First-principles data

Task: estimate the r2SCAN+rVV10 result for La3PTe2 (C2/m).
Answer: V/N 31.6 Å3/atom

Q: What does r2SCAN+U+rVV10 give for RaMnCl5 (Cc)?
A: The V/N is 25.6 Å3/atom.

Q: What does r²SCAN give for MnFe3Co4 (Im-3m, No. 229)?
A: The V/N is 11.5 Å3/atom.

Q: What does r²SCAN give for YGeS (P4/nmm, No. 129)?
A: The V/N is 20.9 Å3/atom.

Q: What does r²SCAN give for Ti12MoSn3 (Pmmm, No. 47)?
A: The V/N is 17.7 Å3/atom.

Q: What does r²SCAN give for Mg4PtAg3 (P4/mmm, No. 123)?
A: The V/N is 17.3 Å3/atom.

Q: What does r²SCAN give for NbFe2Pd (P4/mmm)?
A: The V/N is 13.8 Å3/atom.

Task: estimate the r²SCAN result for Sc4Bi2N (I4/mmm, No. 139).
Answer: V/N 21.1 Å3/atom

Task: estimate the r2SCAN+rVV10 result for C21H15NO8 (P1, No. 1).
Answer: V/N 9.4 Å3/atom
Measurements on it find a volume of 10.15 Å³/atom (294 K, diffraction).

Q: What does r²SCAN give for Ni5AgZn6 (Cmmm, No. 65)?
A: The V/N is 12.2 Å3/atom.

Task: estimate the r²SCAN result for Nb2Pd9Bi (P4/mmm, No. 123).
Answer: V/N 16.1 Å3/atom

Q: What does r2SCAN+U give for Sr2YFe2GaO7 (Cc, No. 9)?
A: The V/N is 13.9 Å3/atom.

Task: estimate the r²SCAN result for ordered LaGa3.5Al0.5 (P-4m2, No. 115).
Answer: V/N 20.4 Å3/atom

Task: estimate the r2SCAN+rVV10 result for Cu2ZrBr6 (R-3, No. 148).
Answer: V/N 26.7 Å3/atom

Task: estimate the r²SCAN result for Ca2Rh4Ge3Sb (P-4m2).
Answer: V/N 18.6 Å3/atom

Q: What does r²SCAN give for AgZn4 (Immm, No. 71)?
A: The V/N is 14.8 Å3/atom.

Q: What does r²SCAN give for ZrCo4Zn (F-43m, No. 216)?
A: The V/N is 13.0 Å3/atom.

Q: What does r²SCAN give for Zr2V3Fe (R-3m)?
A: The V/N is 16.1 Å3/atom.

Task: estimate the r²SCAN result for MnCoGa (I4mm).
Answer: V/N 12.8 Å3/atom

Q: What does r²SCAN give for Li2AgPb (F-43m, No. 216)?
A: The V/N is 18.7 Å3/atom.
As measured, Li2AgPb (F-43m) has a volume of 18.61 Å³/atom (diffraction).

Q: What does r²SCAN give for Pd8As2S (C2/m, No. 12)?
A: The V/N is 15.3 Å3/atom.

Q: What does r²SCAN give for Ra2Cr2OSe2F2 (I4/mmm, No. 139)?
A: The V/N is 20.4 Å3/atom.

Q: What does r2SCAN+rVV10 give for Ca2MgCl6 (C2/m, No. 12)?
A: The V/N is 25.9 Å3/atom.

Task: estimate the r2SCAN+U+rVV10 result for TlWOCl4 (C2/m, No. 12).
Answer: V/N 23.3 Å3/atom

Task: estimate the r²SCAN result for Sc3Ag2Zn7 (R-3m, No. 166).
Answer: V/N 16.7 Å3/atom

Q: What does r²SCAN give for RhAgZn2 (P4/mmm, No. 123)?
A: The V/N is 14.2 Å3/atom.

Task: estimate the r²SCAN result for Ni6InSb (Pmm2, No. 25).
Answer: V/N 12.5 Å3/atom

Task: estimate the r²SCAN result for Ba2Fe2Si2C (C2/m, No. 12).
Answer: V/N 21.6 Å3/atom

Task: estimate the r²SCAN result for Na3InP2 (P21/c, No. 14).
Answer: V/N 21.9 Å3/atom
In experiments on it, the volume is 22.15 Å³/atom (diffraction).

Q: What does r2SCAN+rVV10 give for CrPaTe4 (C2/m)?
A: The V/N is 32.2 Å3/atom.

Q: What does r2SCAN+rVV10 give for CoPtTe4 (P2/m, No. 10)?
A: The V/N is 23.8 Å3/atom.

Q: What does r2SCAN+rVV10 give for La3Se5 (P63/mcm, No. 193)?
A: The V/N is 26.7 Å3/atom.